Crystal	Symmetry	Case	experiment	Theory	Remark	Result
ZnSnO3	R32	-	ZnSnO3 (R-3): band gap 3.7 eV (powder, optical absorption)	PBE0@PBE	-	computed band gap 3.71 eV
Sc2Ge2S5	P-3m1	-	-	rVV10	-	formation energy -1.28 eV per atom
SrNi2P3	P21/c	-	-	PBE	-	largest spin moment on one atom 0.000 μB
NbP	P-6m2	-	-	r2SCAN	-	longitudinal speed of sound in a polycrystal 7.393 km/s; transverse speed of sound in a polycrystal 4.308 km/s; elastic Debye temperature 564.9 K
hexagonal BN	-	uniaxial strain ∥ [11-20]: +3%, transverse dimensions constant	unstrained BN (hexagonal, P63/mmc): band gap 6.0 eV	LDA	-	computed band gap 3.22 eV
ZrWC2	P-6m2	-1% biaxial strain in the (0001) plane	-	revPBE	-	volume 11.7 Å³ per atom
SnGe3S4	Cm	-	-	TPSS	-	hole mass (harmonic mean over directions) 0.241 m_e
WSe2	-	two-dimensional structure, biaxial in-plane strain ε = +2%	-	PBE	-	mean distance to the nearest neighbour 2.563 Å; height between the outermost atoms 3.313 Å; shortest distance from Se to its first shell of neighbours 2.563 Å; longest distance from Se to its first shell of neighbours 2.563 Å
GeSi2	P-3m1	-	-	PW91	without LO-TO splitting	highest zone-center phonon 486 cm⁻¹
hP12-WB2	P63/mmc	pressurized to 8 GPa	-	PBEsol	-	density of states within about 0.4 eV of the Fermi level 0.263 states/eV per atom
WMo6C7	Cm	-	-	PET-OMat-S (machine-learned potential)	-	volume 10.4 Å³ per atom
LaBiFe2O6	R32	at 7.5 GPa	-	PBEsol	-	lattice constant a 5.387 Å; lattice constant c 12.84 Å; density 8.582 g/cm³; mean distance to the nearest neighbour 2.006 Å